{"compound": "CsCoF3", "space_group": "P6_3/mmc, no. 194", "method": "r²SCAN+rVV10", "net spin moment [Bohr magnetons per atom]": 0.6}
{"compound": "W3Mo4(110) surface", "space_group": "C2/m, no. 12", "system": "4.3 Å thick", "method": "r2SCAN", "work function [eV]": 4.3}
{"compound": "PdNi4Cu4", "space_group": "I4/mmm, no. 139", "method": "EAM (force field)", "cell volume per atom [A^3/atom]": 12}
{"compound": "V4Mo3Co", "space_group": "P4/mmm, no. 123", "system": "W substituting for Mo (8-fold site), 1 out of 12", "method": "N12", "density of states N(E) averaged over approximately E_F ± 0.4 eV [states/eV per atom]": 1.006, "spin polarization ratio near the Fermi energy [%]": 7.90, "net spin magnetic moment per cell [μB]": 4.071, "largest single-site spin moment (m_max) [μB]": 0.867}
{"compound": "Sr2NF", "space_group": "Fd-3m", "system": "(001) surface, 7.9 Å film", "method": "HSE06", "theoretical bandgap energy [eV]": 1.6}
{"compound": "Rb2CdF2Cl2", "space_group": "I4/mmm", "system": "(100) surface, 9.1 Å film", "method": "HISS", "VBM depth below vacuum [eV]": 7.6}
{"compound": "RaS2", "space_group": "C2/c, no. 15", "system": "As substituting for S, 1 out of 16", "method": "PBEsol", "net spin magnetic moment per cell [μB]": 1, "largest single-site spin moment (m_max) [μB]": 0.264}
{"compound": "LiCdTi2Al2Ga2", "space_group": "Fmm2", "method": "HSE06", "density of states N(E) averaged over approximately E_F ± 0.4 eV [states/eV per atom]": 0.297, "formation energy referenced to the Pmm2 phases of CdTiAlGa and LiTiAlGa [meV/atom]": 6.752}
{"compound": "AlHfNbO6(100) surface", "space_group": "P4_2nm, no. 102", "system": "7.0 Å thick", "method": "HSE06", "CBM depth below vacuum [eV]": 4.5}
{"compound": "Li4Ag3", "space_group": "I4/mmm", "method": "LDA", "density of states N(E) averaged over approximately E_F ± 0.4 eV [states/eV per atom]": 0.317}
{"compound": "Nb2AlC MAX phase", "space_group": "P6_3/mmc, no. 194", "system": "Cr substituting for Al, 1 out of 8", "method": "HSE06", "density of states N(E) averaged over approximately E_F ± 0.4 eV [states/eV per atom]": 0.323, "spin polarization ratio near the Fermi energy [%]": 5.63, "net spin magnetic moment per cell [μB]": 3.315, "largest single-site spin moment (m_max) [μB]": 3.897}
{"compound": "Ba4Sr4Ca5(100) surface", "space_group": "I4/m, no. 87", "system": "7.4 Å thick", "method": "PBEsol", "work function [eV]": 2.4}
{"compound": "Fr2PdAs", "space_group": "Amm2, no. 38", "method": "PBEsol", "cell volume per atom [A^3/atom]": 37}
{"compound": "Ga6AlAs7", "space_group": "I-4m2, no. 119", "method": "HSE06", "theoretical largest spacing between adjacent energy levels near the Fermi level [eV]": 1.451, "theoretical HOMO-LUMO energy gap ΔE_HL [eV]": 1.451}
{"compound": "VTaC2", "space_group": "P3, no. 143", "system": "Mo substituting for Ta (site 3 of 3), 1 out of 9", "method": "TM", "remark": "doubtful: it includes the strain energy of another functional's geometry", "substitutional energy [eV]": 0.5}
{"compound": "ordered CdS0.75Te0.25(010) surface", "space_group": "Cm, no. 8", "system": "6.4 Å thick", "method": "r²SCAN+rVV10", "CBM depth below vacuum [eV]": 3.8}
{"compound": "Ca2Ag(100) surface", "space_group": "I4/mmm, no. 139", "system": "7.3 Å thick", "method": "r2SCAN", "surface energy γ [J/m²]": 0.7}
{"compound": "BiSbSTe2", "space_group": "Cm, no. 8", "method": "LDA", "remark": "doubtful: it includes the strain energy of another functional's geometry", "ΔE_f [eV atom⁻¹]": -0.2}
{"compound": "Ag5PdAl", "space_group": "P1, no. 1", "method": "WC", "density of states N(E) averaged over approximately E_F ± 0.4 eV [states/eV per atom]": 0.312}
{"compound": "AuAl", "space_group": "Pnma, no. 62", "method": "optB88-vdW", "density of states N(E) averaged over approximately E_F ± 0.4 eV [states/eV per atom]": 0.252}
{"compound": "TmVO4", "space_group": "I41/amd", "system": "(100) surface, 3.5 Å film", "method": "PBEsol", "VBM depth below vacuum [eV]": 6.4}
{"compound": "Sr3Zn2Sn4", "space_group": "C2/m, no. 12", "method": "r2SCAN", "density of states N(E) averaged over approximately E_F ± 0.2 eV [states/eV per atom]": 0.218}
{"compound": "NaRaIrH6(110) surface", "space_group": "F-43m, no. 216", "system": "11.2 Å thick", "method": "HSE06", "CBM depth below vacuum [eV]": 1.1}
{"compound": "CdPbAsSb", "space_group": "Cm, no. 8", "method": "vdW-DF3-opt1", "density of states N(E) averaged over approximately E_F ± 0.4 eV [states/eV per atom]": 0.196}
{"compound": "ScSeCl", "system": "neutral Cl-on-Se antisite in a sheet, 36-atom cell, from the pure elements", "method": "r2SCAN", "formation energy [eV]": 0.0}
{"compound": "ordered LaNiAs0.5P0.5(11-20) surface", "space_group": "P-6m2, no. 187", "system": "4.1 Å thick", "method": "HSE06", "remark": "doubtful: this k-mesh is coarse for a metal", "CBM depth below vacuum [eV]": 2.8}
{"compound": "InNiO3(001) surface", "space_group": "Pnma, no. 62", "system": "10.2 Å thick", "method": "r²SCAN+rVV10", "density of states N(E) averaged over approximately E_F ± 0.2 eV [states/eV per atom]": 0.158, "spin polarization ratio near the Fermi energy [%]": 98.95, "largest single-site spin moment (m_max) [μB]": 0.938}
{"compound": "O3-NaTiS2", "system": "neutral H in an interstitial position, 28-atom supercell", "method": "rev-vdW-DF2", "density of states N(E) averaged over approximately E_F ± 0.4 eV [states/eV per atom]": 0.541}
{"compound": "ordered Zr0.5Ti0.5PtSi", "space_group": "P-4m2, no. 115", "system": "Ga substituting for Si (site 2 of 2), 1 out of 8", "method": "BEEF-vdW", "substitutional energy [eV]": 0.6}
{"compound": "ZrTeS4", "space_group": "P2/m, no. 10", "method": "rVV10", "G_VRH [GPa]": 22.21, "Young's modulus (Voigt–Reuss–Hill average) [GPa]": 55.32, "Hill-averaged Poisson ratio": 0.245}
{"compound": "α-PbO", "space_group": "P4/nmm, no. 129", "method": "PBEsol+SOC", "theoretical largest spacing between adjacent energy levels near the Fermi level [eV]": 1.177, "theoretical HOMO-LUMO energy gap ΔE_HL [eV]": 1.177, "expt.": "band gap = 1.94 eV (an indirect gap, at 300 K, by optical absorption, on a single crystal)"}
{"compound": "Ti2MoCu(110) surface", "space_group": "Fm-3m, no. 225", "system": "8.7 Å thick", "method": "rev-vdW-DF2", "work function [eV]": 4.6}